At the EAM (force field) level, TaMo7 (P2/m) shows a B0 of 258 GPa.
At the GGA-PBEsol level, Bi2FeAlO6 (R3) (remark: not the ground state) shows a maximum spin magnetic moment on a single atom of 3.921 Bohr magnetons.
According to r2SCAN+D4, ordered GaTe0.25Se0.5S0.25 (P3m1) ((0001) biaxial strain, ε = -3.6%) has an E_strain of 26.69 meV atom⁻¹ and an average in-plane stress (tensile positive) of -4.997 GPa.
At the LDA+U level, H2NiO2 (P-3m1) (+1.5% biaxial strain in the (0001) plane) shows a magnetic moment per atom of 0.40 μB per atom.
At the GGA-PBEsol level, hcp scandium shows a lowest optical phonon frequency at Γ (imaginary shown as negative) of 135.7 cm^-1.
At the r2SCAN+rVV10 level, TaWMo2Se8 (Cm) (+2.25% strain along the [010] axis, no transverse cell relaxation) (remark: doubtful) shows an average DOS within approximately ±0.4 eV of the Fermi level of 0.245 states/eV per atom.
At the GGA-PBE level, RhCo4 (R-3m) (+1.5% uniaxial strain parallel to [0001]) shows a magnetic moment per atom of 1.45 μB per atom.
Measurements on MgH2 (P42/mnm) find a volume of 10.27 Å³/atom (diffraction). According to WC, rutile-type magnesium hydride has a volume per atom of 10.1 Å^3/atom.
When SiC (3C, F-43m) is measured, the smallest direct gap is 6.0 eV (298 K). At the PBE+D3(BJ) level, 15R-silicon carbide shows a theoretical minimum direct band gap of 3.429 eV.
At the Stillinger-Weber (force field) level, ordered Cd0.5Hg0.5Se0.5Te0.5 (P3m1) (biaxially strained by -3% in the (0001) plane, cell otherwise fixed) shows an E_strain of 19.52 meV atom⁻¹ and an average in-plane stress (tensile positive) of -3.492 GPa.
At the GGA-PBE level, Mn4CoNi5 (P4/mmm) shows a volume per atom of 12.2 Å^3/atom.
At the LDA level, Mg4VN4 (P-43m) ((001) biaxial strain, ε = +2.4%) shows a magnetic moment per atom of 0.11 μB per atom.
According to GGA-PBE, a nanosheet of germanium monoselenide has an electron affinity of 3.52 eV.
According to GLLB-SC, Ge3Si3N8 (C2) (-2.4% uniaxial strain along [001]) has an electron effective mass m* of 0.38 mₑ.
According to r²SCAN, CdScS2Cl (P2/m) has a volume per atom of 23.3 Å^3/atom.
At the GGA-PBEsol level, ordered Hf0.25Zr0.5Ti0.25Se2 (R3m) (at p = 4 GPa) shows a ΔV/V0 of -4.422 %.
According to GGA-PBEsol, anatase hafnia (I41/amd) has a lowest optical phonon frequency at Γ (imaginary shown as negative) of 115.3 cm^-1.
Experimentally, TiO2 (I41/amd) has a highest zone-centre phonon of 639 cm⁻¹ (anatase, powder, Raman). At the GGA-PBEsol level, anatase (titania) (remark: without LO-TO splitting) shows a top zone-centre optical mode of 622 cm^-1.
According to MACE-MPA-0 (machine-learned potential), scandium aluminate (I4/mcm) (remark: without LO-TO splitting) has a top zone-centre optical mode of 888 cm^-1.
At the GGA-PBEsol level, TlGaBi2 (P4/mmm) (+1.6% uniaxial strain parallel to [100]) (remark: doubtful) shows an average Fermi velocity of 6.372 10⁵ m/s and an E_strain of -0.574 meV atom⁻¹.
At the GGA-PBE level, wurtzite tin carbide (P63mc) (from an initial WZ structure) shows a ΔE (vs. P63mc phase) of -0.48 meV atom⁻¹.
According to PET-OMat-S (machine-learned potential), ordered Mg0.5Cd0.5Te (R3m) has a volume per atom of 35.4 Å^3/atom.
At the GGA-PBE level, a nanosheet of SnSSe (remark: doubtful) shows an electron affinity of 5.83 eV.
At the r²SCAN level, NbTi5C2N2 (C2) ((001) biaxial strain, ε = +1%) shows a volume per atom of 11.9 Å^3/atom.